crystal	symmetry	system	functional	remark	result	experimental value
Fe1 Ni1 Pd1	I4mm, #107	-	r2SCAN	-	ρ 9.703 g cm⁻³; average nearest-neighbor distance ⟨dNN⟩ 2.532 angstrom; a-axis lattice constant 2.659 angstrom; unit-cell parameter c 10.70 angstrom; minimum pair distance r_min around Pd sites 2.647 angstrom	-
Ag12AuIn3	P4/mmm	-	r2SCAN	-	ρ 10.52 g cm⁻³; average nearest-neighbor distance ⟨dNN⟩ 2.929 angstrom; a-axis lattice constant 4.169 angstrom; unit-cell parameter c 16.68 angstrom; average of the 12 shortest interatomic distances from the Au site 2.916 angstrom	-
Ca8 F8 Se1 Te3	C2/m, #12	-	r2SCAN	-	ρ 4.059 g cm⁻³; average nearest-neighbor distance ⟨dNN⟩ 2.525 angstrom; a-axis lattice constant 11.10 angstrom; unit-cell parameter b 11.10 angstrom; unit-cell parameter c 6.796 angstrom; angle β between the conventional lattice vectors a and c 114.0 degrees	-
Ce1 O1 P1 Pt1	P4/nmm, #129	-	PBEsol	-	ρ 10.10 g cm⁻³; average nearest-neighbor distance ⟨dNN⟩ 2.379 angstrom; a-axis lattice constant 3.939 angstrom; unit-cell parameter c 8.100 angstrom; average of the 4 shortest interatomic distances from the Ce site 2.323 angstrom	-
Nb3P2	P4/mbm	-	r2SCAN	-	ρ 7.322 g cm⁻³; average nearest-neighbor distance ⟨dNN⟩ 2.574 angstrom; a-axis lattice constant 6.725 angstrom; unit-cell parameter c 3.416 angstrom; avg. 1NN shell distance (P site) 2.573 angstrom	-
Hf6PdSn	P3	-	r2SCAN	-	ρ 13.03 g cm⁻³; average nearest-neighbor distance ⟨dNN⟩ 2.808 angstrom; a-axis lattice constant 7.767 angstrom; unit-cell parameter c 9.481 angstrom; avg. 1NN shell distance (Hf site) 3.154 angstrom	-
Ca1 Co1 Ga2 Ni1	P4_2/mmc, #131	-	r2SCAN	-	ρ 6.013 g cm⁻³; average nearest-neighbor distance ⟨dNN⟩ 2.499 angstrom; a-axis lattice constant 3.990 angstrom; unit-cell parameter c 10.31 angstrom; average of the 5 shortest interatomic distances from the Ga site 2.414 angstrom	-
L12 TiCo3	-	-3% biaxial strain in the (110) plane	PBEsol	-	ρ 8.723 g cm⁻³; average nearest-neighbor distance ⟨dNN⟩ 2.439 angstrom; minimum first-shell coordination distance d_min of Ti 2.439 angstrom; distance from Ti to its farthest first-shell neighbor 2.542 angstrom; perpendicular strain ε⊥ along the (110) normal 1.121 %	-
La2Cu2ZnCd	P-3m1	-	r2SCAN	-	ρ 7.076 g cm⁻³; average nearest-neighbor distance ⟨dNN⟩ 2.835 angstrom; a-axis lattice constant 4.585 angstrom; unit-cell parameter c 15.02 angstrom; average of the 3 shortest interatomic distances from the Cu site 2.647 angstrom	-
Cd1 Mg1 Se2	I-42d, #122	-	HSE06	-	ρ 4.437 g cm⁻³; average nearest-neighbor distance ⟨dNN⟩ 2.595 angstrom; a-axis lattice constant 6.034 angstrom; unit-cell parameter c 12.12 angstrom; average of the 4 shortest interatomic distances from the Mg site 2.572 angstrom	-
Cs3 Nb1 O2 S2	Imm2, #44	-	PBEsol	-	ρ 3.469 g cm⁻³; average nearest-neighbor distance ⟨dNN⟩ 2.406 angstrom; a-axis lattice constant 6.612 angstrom; unit-cell parameter b 10.85 angstrom; unit-cell parameter c 7.844 angstrom; average of the 2 shortest interatomic distances from the Nb site 1.791 angstrom	-
As1 Ni2 Pd2 Sb1	P4mm, #99	-	r2SCAN	-	ρ 9.574 g cm⁻³; average nearest-neighbor distance ⟨dNN⟩ 2.474 angstrom; a-axis lattice constant 3.857 angstrom; unit-cell parameter c 6.142 angstrom; average of the 12 shortest interatomic distances from the Ni site 2.666 angstrom	-
Co3 Ru2	P4/mmm, #123	-	r2SCAN	-	ρ 10.55 g cm⁻³; average nearest-neighbor distance ⟨dNN⟩ 2.527 angstrom; a-axis lattice constant 2.597 angstrom; unit-cell parameter c 17.69 angstrom; average of the 12 shortest interatomic distances from the Ru site 2.580 angstrom	-
Ba1 Pt1 Si1	P2_13, #198	-	r2SCAN	-	ρ 8.045 g cm⁻³; average nearest-neighbor distance ⟨dNN⟩ 2.633 angstrom; a-axis lattice constant 6.677 angstrom; average of the 3 shortest interatomic distances from the Si site 2.393 angstrom	a = 6.633 Å
n-butane (C4H10)	-	-3.6% biaxial strain in the (001) plane	HSE06+D3	-	ρ 0.937 g cm⁻³; average nearest-neighbor distance ⟨dNN⟩ 1.093 angstrom; minimum first-shell coordination distance d_min of C 1.090 angstrom; distance from C to its farthest first-shell neighbor 1.096 angstrom	-
VAu	Pm-3m	-	r2SCAN	-	ρ 12.57 g cm⁻³; average nearest-neighbor distance ⟨dNN⟩ 2.771 angstrom; a-axis lattice constant 3.199 angstrom; minimum pair distance r_min around Au sites 2.771 angstrom	-
As2 Cu6 La1	P4/mmm, #123	-	r2SCAN	-	ρ 7.960 g cm⁻³; average nearest-neighbor distance ⟨dNN⟩ 2.529 angstrom; a-axis lattice constant 3.998 angstrom; unit-cell parameter c 8.745 angstrom; average of the 16 shortest interatomic distances from the La site 3.353 angstrom	-
Br1 Ca2 Mn1 O3	P4/nmm, #129	-	r²SCAN+D3(BJ)	not the ground state	ρ 4.102 g cm⁻³; average nearest-neighbor distance ⟨dNN⟩ 2.185 angstrom; a-axis lattice constant 3.762 angstrom; unit-cell parameter c 15.05 angstrom; average of the 5 shortest interatomic distances from the Mn site 1.916 angstrom	-
B1 Si1 Ti3	Cmcm, #63	-	r2SCAN	-	ρ 4.278 g cm⁻³; average nearest-neighbor distance ⟨dNN⟩ 2.276 angstrom; unit-cell parameter c 8.426 angstrom; average of the 6 shortest interatomic distances from the B site 2.198 angstrom	-
Al1 Li1 O2	Aem2, #39	-	HSE06	-	ρ 2.678 g cm⁻³; average nearest-neighbor distance ⟨dNN⟩ 1.768 angstrom; a-axis lattice constant 6.400 angstrom; unit-cell parameter b 6.134 angstrom; unit-cell parameter c 8.329 angstrom	Al1 Li1 O2 (γ, P41212): density 2.55 g/cm³
Co2 Ge2 Np1	I4/mmm, #139	-	PBEsol	-	ρ 10.93 g cm⁻³; average nearest-neighbor distance ⟨dNN⟩ 2.450 angstrom; a-axis lattice constant 3.891 angstrom; unit-cell parameter c 10.04 angstrom; average of the 4 shortest interatomic distances from the Co site 2.305 angstrom	c = 9.556 Å (ThCr2Si2 type)
Ag1 Ga1 O8 S1 Se1	C2/m, #12	C2/m order with 100% unlike pairs	r2SCAN	-	ρ 4.482 g cm⁻³; average nearest-neighbor distance ⟨dNN⟩ 1.661 angstrom; a-axis lattice constant 16.35 angstrom; unit-cell parameter b 5.279 angstrom; unit-cell parameter c 8.056 angstrom; angle β between the conventional lattice vectors a and c 117.4 degrees	-
As1 Sb1	P6_3mc, #186	-	r²SCAN+D3(BJ)	-	ρ 5.221 g cm⁻³; average nearest-neighbor distance ⟨dNN⟩ 2.660 angstrom; a-axis lattice constant 4.875 angstrom; unit-cell parameter c 6.079 angstrom; minimum pair distance r_min around Sb sites 2.660 angstrom	As1 Sb1 (stibarsen, R-3m): density 6.307 g/cm³ (calculated from X-ray cell)
As1 In8 P1 S4	Amm2, #38	-	r2SCAN	-	ρ 5.337 g cm⁻³; average nearest-neighbor distance ⟨dNN⟩ 2.705 angstrom; a-axis lattice constant 12.27 angstrom; unit-cell parameter b 4.187 angstrom; unit-cell parameter c 13.96 angstrom; avg. 1NN shell distance (In site) 2.923 angstrom	-